DFT results

formula; symmetry; functional; cell volume per atom [A^3/atom]; measured
K2PtCl4; P4/mmm; DFT (r2SCAN); 29.1; volume 29.23 Å³/atom (diffraction)